| compound | space group | case | method | remark | result | experimental value |
|---|---|---|---|---|---|---|
| SiO2 | P1, triclinic | -1% biaxial strain parallel to (001) | Tersoff (force field) | - | mean atomic volume 18.5 Å³ per atom | unstrained SiO2 (P1): volume 14.74 Å³/atom (diffraction) |
| BiSbSeTe2 | - | two-dimensional (2D) nanosheet | HSE06@PBE | doubtful | valence band maximum below the vacuum level 5.28 eV | - |
| Ga4SeS3 | - | sheet | r2SCAN | - | m_e* 0.23 m_e | - |
| NaInCl4 | R-3m | - | PBEsol | - | mean atomic volume 23.7 Å³ per atom | - |
| W2Hf2SeTe7 | P3m1, trigonal | - | rev-vdW-DF2 | doubtful | unit-cell parameter c 28.04 Å | - |
| Ti4SiC | Imma, orthorhombic | - | r2SCAN | - | mean density of states in a window of roughly ±0.4 eV centred on E_F 0.733 states/eV per atom | - |
| diopside (CaMgSi2O6) | C2/c | +1% biaxial strain in the (001) plane | r2SCAN | - | largest O–ligand distance in the first coordination shell 1.687 Å; strain component in the direction normal to (001) -0.397 % | - |
| Nb6PbGe | P-6m2 | - | TPSS | doubtful: it includes the strain energy of another functional's geometry | ΔH_f 0.02 eV per atom | - |
| Ba2ZrSnO6 | P4/mmm, tetragonal | - | WC | doubtful: it includes the strain energy of another functional's geometry | ΔH_f -2.80 eV per atom | - |
| CrSb | F-43m, cubic | P = 10 GPa | PBEsol | - | mass density 6.000 g/cm3; average nearest-neighbor distance 2.500 Å; shortest Cr–X distance (X any atom) 2.500 Å | CrSb (P63/mmc) at ambient pressure: density 7.11 g/cm³ |
| L12 NbCo3 | Pm-3m, cubic | -3% biaxial strain parallel to (001) | PBE | - | mean density of states in a window of roughly ±0.2 eV centred on E_F 1.052 states/eV per atom; average band velocity magnitude at E_F 2.532 10⁵ m/s; strain energy 28.20 meV per atom; half-trace of the in-plane stress tensor (compression negative) -12.82 GPa | - |
| FeMn3Zn4 | P4/mmm, tetragonal | +2% biaxial strain parallel to (001) | PBE | - | mean density of states in a window of roughly ±0.2 eV centred on E_F 0.607 states/eV per atom; electron spin polarization in an energy window around E_F -40.39 %; maximum local spin moment 2.880 Bohr magnetons | - |
| GdTaP2Cl2 | R-3m | - | PBE | - | maximum local spin moment 6.859 Bohr magnetons | - |
| Cu3Au-type ScPt3 | - | - | r2SCAN | doubtful: it includes the strain energy of another functional's geometry | ΔH_f -1.12 eV per atom | formation enthalpy -380 kJ/mol |
| sphalerite ZnSe | - | +3.6% biaxial strain parallel to (001) | rev-vdW-DF2 | - | m_h* (harmonic average over directions) 0.190 m_e | unstrained ZnSe (zincblende, F-43m): hole mass 0.6 m_e (300 K) |
| CrMn3P4O16 | Pm, monoclinic | - | PBE+U | - | mean atomic volume 11.9 Å³ per atom | - |
| CuAu-ordered GaP0.5As0.5 | - | -1% biaxial strain parallel to (001) | GFN1-xTB (tight binding) | - | strain energy 1.513 meV per atom; half-trace of the in-plane stress tensor (compression negative) -1.040 GPa | - |
| ordered Hf0.75Zr0.25O2 | Pmm2, orthorhombic | +0.75% biaxial strain parallel to (100) | PET-OMAD-S+D3(BJ) (machine-learned potential) | - | mean atomic volume 10.8 Å³ per atom | - |
| cubic TaC | - | - | PBE | - | ΔH_f -0.64 eV per atom | formation enthalpy -143.1 kJ/mol (cubic, 298 K) |
| HgTe | I-4m2, tetragonal | - | LDA | doubtful | polycrystalline shear modulus in the Voigt-Reuss-Hill approximation 17.58 GPa; Hill-averaged Young's modulus 47.97 GPa; C33 70.82 GPa; C44 26.11 GPa; aggregate shear-wave velocity V_S 1.449 km s⁻¹; elastic Debye temperature θ_D 152.2 K | HgTe (F-43m): shear modulus 14.7 GPa, Young's modulus 39.4 GPa (290 K, Hill average from single-crystal stiffnesses); HgTe (zinc blende, F-43m): Debye temperature 142 K (from elastic constants) |
| HfGeTe4 | Cmc21, orthorhombic | (010) biaxial strain, ε_∥ = +1.5%, ε_⊥ = 0 | PBE+D3(BJ) | doubtful: the gap is so narrow that the bands may be inverted | m_h* (harmonic average over directions) 0.339 m_e | - |
| NbWMo2S8 | Pmm2 | -1% biaxial strain in the (010) plane | optB88-vdW | - | mean density of states in a window of roughly ±0.4 eV centred on E_F 0.230 states/eV per atom | - |
| AlB2N3 | Amm2, orthorhombic | P = 3 GPa | LDA | - | computed E_g 3.04 eV | - |
| B2 MnPd | Pm-3m, cubic | +2% strain applied along the [001] axis | PBE | - | mean density of states in a window of roughly ±0.4 eV centred on E_F 0.558 states/eV per atom; maximum local spin moment 3.767 Bohr magnetons | unstrained MnPd (CuAuI type, P4/mmm): ordered moment 4.4 μB (for Mn, 298 K, neutron diffraction) |
| RbNaHI | P4mm | +2% uniaxial strain along [001] | PBE | - | avg. transverse strain ε_T -0.287 % | - |
| RuNiGe2 | P21, monoclinic | +3% biaxial strain parallel to (010) | PBE | - | largest Ru–ligand distance in the first coordination shell 3.041 Å; strain component in the direction normal to (010) -2.775 % | - |
| marcasite-type RuP2 | Pnnm | +3% uniaxial strain along [100], other dimensions held | PBEsol | - | m_h* (harmonic average over directions) 0.246 m_e; strain energy 15.16 meV per atom; uniaxial stress (tension positive) 11.44 GPa | - |
| ordered Hf0.5Zr0.5C | R-3m, rhombohedral | +1.6% biaxial strain parallel to (11-20) | PET-OMAD-S (machine-learned potential) | - | mean atomic volume 12.8 Å³ per atom | - |
| Sr2Br3I | P-6m2 | +1.5% biaxial strain in the (10-10) plane | LDA | without LO-TO splitting | highest phonon wavenumber at q = 0 (without LO–TO splitting) 171 cm⁻¹ | - |
| ZrMoSiN | R3m, rhombohedral | - | LDA | - | computed E_g 0.00 eV | - |
| NaAgCl2 | P-3m1, trigonal | -0.75% biaxial strain parallel to (0001) | PBEsol | - | m_h* (harmonic average over directions) 1.313 m_e; strain energy 0.386 meV per atom; half-trace of the in-plane stress tensor (compression negative) -0.304 GPa | - |
| SbVS4 | P-6m2, hexagonal | FM state | vdW-DF-cx | - | magnetic moment per atom 0.12 μ_B/atom | - |